Simulation summary

Q: What does GGA-PBEsol give for AgGaMg2Se4 [I-42m]?
A: The elastic constant C33 is 62.53 GPa, the elastic constant C44 is 21.83 GPa, the Poisson's ratio (Hill average) is 0.361, the longitudinal speed of sound in a polycrystal is 4.085 km/s, the transverse speed of sound in a polycrystal is 1.904 km/s and the elastic Debye temperature is 217.7 K.

Q: What does GGA-PBEsol give for IrRh2Ta3 [P4/mmm]?
A: The elastic constant C33 is 461.0 GPa, the elastic constant C44 is 128.2 GPa, the Poisson's ratio (Hill average) is 0.332, the longitudinal speed of sound in a polycrystal is 4.935 km/s, the transverse speed of sound in a polycrystal is 2.474 km/s and the elastic Debye temperature is 331.6 K.

Task: estimate the HSE06 result for C7Mo3W4 [P-6m2].
Answer: elastic constant C33 1021 GPa, elastic constant C44 322.6 GPa and Poisson's ratio (Hill average) 0.208

Task: estimate the GGA-PBEsol result for GaInRh3S2 [R-3m].
Answer: elastic constant C33 213.5 GPa, elastic constant C44 39.57 GPa, highest zone-centre vibration of the computed cell 453.1 cm⁻¹, Poisson's ratio (Hill average) 0.311, longitudinal speed of sound in a polycrystal 5.000 km/s and transverse speed of sound in a polycrystal 2.618 km/s

Task: estimate the GGA-PBEsol result for GeLa2Ru2Si [P4mm].
Answer: elastic constant C33 91.19 GPa, elastic constant C44 20.49 GPa, Poisson's ratio (Hill average) 0.284, longitudinal speed of sound in a polycrystal 4.171 km/s, transverse speed of sound in a polycrystal 2.292 km/s and elastic Debye temperature 275.3 K

Q: What does GGA-PBEsol give for Zr3TiAs4 [P3m1]?
A: The elastic constant C33 is 216.0 GPa, the elastic constant C44 is 121.7 GPa, the Poisson's ratio (Hill average) is 0.265, the longitudinal speed of sound in a polycrystal is 5.777 km/s, the transverse speed of sound in a polycrystal is 3.265 km/s and the elastic Debye temperature is 404.6 K.

Q: What does GGA-PBEsol give for AgCaPdSi2 [I-4m2]?
A: The elastic constant C33 is 173.6 GPa, the elastic constant C44 is 47.88 GPa, the Poisson's ratio (Hill average) is 0.323, the longitudinal speed of sound in a polycrystal is 5.275 km/s, the transverse speed of sound in a polycrystal is 2.700 km/s and the elastic Debye temperature is 345.2 K.

Q: What does GGA-PBEsol give for AlCaPt2Sc [I-4m2]?
A: The elastic constant C33 is 182.1 GPa, the elastic constant C44 is 21.92 GPa, the Poisson's ratio (Hill average) is 0.381, the longitudinal speed of sound in a polycrystal is 4.087 km/s, the transverse speed of sound in a polycrystal is 1.790 km/s and the elastic Debye temperature is 221.6 K.

Q: What does GGA-PBEsol give for GaMoRh6 [P4/mmm]?
A: The elastic constant C33 is 424.9 GPa, the elastic constant C44 is 194.1 GPa, the Poisson's ratio (Hill average) is 0.280, the longitudinal speed of sound in a polycrystal is 6.238 km/s, the transverse speed of sound in a polycrystal is 3.451 km/s and the elastic Debye temperature is 478.5 K.

Q: What does GGA-PBEsol give for Ti3AgTe6 [R-3]?
A: The elastic constant C33 is 49.34 GPa, the elastic constant C44 is 24.15 GPa, the Poisson's ratio (Hill average) is 0.265, the longitudinal speed of sound in a polycrystal is 3.353 km/s, the transverse speed of sound in a polycrystal is 1.896 km/s and the elastic Debye temperature is 214.0 K.

Task: estimate the GGA-PBEsol result for Cu2MnSiS4 [I-42m].
Answer: elastic constant C33 111.0 GPa, elastic constant C44 38.00 GPa, largest spin moment on one atom 4.065 μB, Poisson's ratio (Hill average) 0.351, longitudinal speed of sound in a polycrystal 5.667 km/s and transverse speed of sound in a polycrystal 2.712 km/s
When Cu2MnSiS4 (Pmn21) is measured, the ordered moment is 4.1 μB (for Mn, 2 K, neutron powder diffraction).

Task: estimate the GGA-PBEsol result for AuGeLaZn2 [I4mm].
Answer: elastic constant C33 127.0 GPa, elastic constant C44 42.32 GPa, Poisson's ratio (Hill average) 0.321, longitudinal speed of sound in a polycrystal 3.964 km/s, transverse speed of sound in a polycrystal 2.038 km/s and elastic Debye temperature 251.9 K